Simulation summary

Experimentally, TaGe2 (P6222) has a volume of 15.79 Å³/atom (diffraction). PBEsol gives CrSi2-type TaGe$_2$ a volume of 16 Å³/atom.
Experimentally, C12H4Cl4S4 (P21/c) at ambient pressure has a volume of 14.94 Å³/atom (123 K, diffraction). PET-OMat-S+D3(BJ) (machine-learned potential) predicts that C$_{12}$H$_4$Cl$_4$S$_4$ in P2$_1$/c, #14 (at 4 GPa) has a volume of 12 Å³/atom.
r2SCAN predicts that Ir$_2$PtNi in I$\bar{4}$m2, #119 has a volume of 14 Å³/atom.
In the lab, Pt3Te4 (R-3m) at ambient pressure shows a volume of 23.21 Å³/atom (diffraction). SOGGA predicts that mitrofanovite Pt$_3$Te$_4$ (at 0.5 GPa) has a volume of 22 Å³/atom.
In experiments on unstrained CeCo3B2 (P6/mmm), the volume is 11.23 Å³/atom (diffraction). r2SCAN predicts that CeCo3B2 in P6/mmm, hexagonal (+3% isotropic strain within the (0001) plane) has a volume of 11 Å³/atom.
PET-OMat-S (machine-learned potential) gives Tl2FeF5 in P4/mmm a volume of 20 Å³/atom.
PBEsol predicts that In$_2$Al$_5$P$_5$Sb$_2$ in R3m, #160 (+1.5% uniaxial strain along [11-20]) has a volume of 24 Å³/atom.
PBEsol predicts that Li$_7$Ni$_3$ in C2/m, #12 has a volume of 13 Å³/atom.
HSE06 predicts that Cd$_4$Zn$_2$S$_3$Te$_3$ in Cm, #8 (-1% biaxial strain in the (001) plane) has a volume of 28 Å³/atom.
Measurements on C32H30O8S2 (P-1) at ambient pressure find a volume of 9.78 Å³/atom (100 K, diffraction). r²SCAN+D3(BJ) predicts that C$_{32}$H$_{30}$O$_8$S$_2$ in P$\bar{1}$, #2 (at 1 GPa) has a volume of 9 Å³/atom.
r2SCAN predicts that chalcopyrite CuGaTe2 in I-42d has a volume of 27 Å³/atom.
PET-OMat-S (machine-learned potential) gives MnFePtNi$_5$ in Amm2, #38 (+1% uniaxial strain along [100]) a volume of 12 Å³/atom.
r2SCAN gives ordered In$_{0.75}$Al$_{0.25}$P$_{0.75}$As$_{0.25}$ in Cm, #8 (-1.2% biaxial strain in the (010) plane) a volume of 25 Å³/atom.
PET-MAD-S 1.6 (machine-learned potential) gives In$_3$Bi$_3$Se$_7$S in R3m, #160 (+1.5% biaxial strain in the (11-20) plane) a volume of 31 Å³/atom.
PBEsol predicts that ordered Mg$_{0.5}$Cd$_{0.5}$Te in P$\bar{4}$m2, #115 has a volume of 34 Å³/atom.
MACE-MPA-0 (machine-learned potential) gives La$_3$CdO in Pm$\bar{3}$m, #221 a volume of 26 Å³/atom.
Measurements on unstrained La2Si2O7 (P-1) find a volume of 13.17 Å³/atom (diffraction). MACE-MPA-0 (machine-learned potential) predicts that H-type La$_2$Si$_2$O$_7$ in P$\bar{1}$, #2 (+0.8% uniaxial strain along [010]) has a volume of 14 Å³/atom.
SCAN+rVV10 predicts that MgHg$_2$S$_3$ in Cc, #9 has a volume of 24 Å³/atom.
r2SCAN gives In$_5$AlAs$_6$ in P3m1, #156 a volume of 27 Å³/atom.
rev-vdW-DF2 gives MoSTe in P-6m2 a volume of 21 Å³/atom.
SevenNet-l3i5 (machine-learned potential) gives GeIrF$_6$ in R$\bar{3}$, #148 a volume of 13 Å³/atom.
PBEsol predicts that Ti$_3$Pd$_4$Si$_4$ in Immm, #71 has a volume of 15 Å³/atom.
LDA predicts that MgIrNiGa in F$\bar{4}$3m, #216 has a volume of 13 Å³/atom.
PET-MAD-S 1.6+D3(BJ) (machine-learned potential) gives KIBr2 in P63/mmc (remark: doubtful: it relaxed to a cell whose proportions differ from the given one's by over 8%) a volume of 46 Å³/atom.